{"compound": "r-BN", "system": "sheet, 1-layer", "method": "rev-vdW-DF2", "cleavage energy [J m⁻²]": 0.4}
{"compound": "3R-MoSSe", "space_group": "R3m, #160", "system": "sheet, 1-layer", "method": "rev-vdW-DF2", "calculated E_gap [eV]": 1.6, "observed": "MoSSe (Janus 1H monolayer, P3m1): optical gap = 1.75 eV (monolayer, 77 K, photoluminescence)"}
{"compound": "FePSe3", "space_group": "R-3", "system": "sheet, 1 layer", "method": "LDA", "remark": "doubtful", "ionization potential [eV]": 5.0}
{"compound": "Ba2YNbO6", "space_group": "Fm-3m", "system": "(110) surface, 8.9 Å film", "method": "PW91", "remark": "doubtful: it includes the strain energy of another functional's geometry", "γ_surf [J m⁻²]": 1.4}
{"compound": "ordered W0.5Mo0.5S2", "system": "sheet", "method": "PBE", "average nearest-neighbour interatomic distance [Å]": 2.414, "thickness between the outermost atoms [Å]": 3.135, "unit-cell parameter a [Å]": 3.185, "length of lattice vector b [Å]": 5.517, "average distance from S to its 3 nearest neighbors [Å]": 2.416}
{"compound": "ordered W0.5Mo0.5", "space_group": "Imma, #74", "system": "(001) slab, film 18.0 angstroms in thickness", "method": "r2SCAN", "density of states within about 0.2 eV of the Fermi energy [states/eV per atom]": 0.568}
{"compound": "As2 Co1 Mn1", "space_group": "Pmn2_1, #31", "system": "(100) slab, film 6.9 angstroms in thickness", "method": "PBE", "work function φ [eV]": 4.7}
{"compound": "hexagonal Laves phase ZrAl2", "system": "In incorporated on the Al sublattice (In_Al) (site 1 of 2), 1 in every 24 substituted", "method": "PET-OMat-S (machine-learned potential)", "substitution energy E_sub [eV]": 0.9}
{"compound": "C1 Ge2 Si2 Sn1", "space_group": "Imm2, #44", "method": "PET-OMat-S (machine-learned potential)", "lowest ω_opt(Γ) (< 0 if imaginary) [cm⁻¹]": 102.1}
{"compound": "ordered W0.5Mo0.5Al5", "space_group": "P312, #149", "system": "neutral Mo-on-Al antisite (Mo_Al) (site 5 of 5), 36 atoms per supercell", "method": "PBE", "density of states within about 0.4 eV of the Fermi energy [states/eV per atom]": 0.275}
{"compound": "La1 O3 Y1", "space_group": "P-3m1, #164", "system": "(11-20) slab, film 7.5 angstroms in thickness", "method": "LDA", "E_vac − E_CBM [eV]": 1.6}
{"compound": "ordered Ga0.5Al0.5Sb", "space_group": "P3m1, #156", "system": "(11-20) slab, film 6.6 angstroms in thickness", "method": "PBE", "average nearest-neighbour interatomic distance [Å]": 2.676, "vertical distance between the film's topmost and bottommost nuclei [Å]": 4.882, "shortest interatomic distance d_min [Å]": 2.656}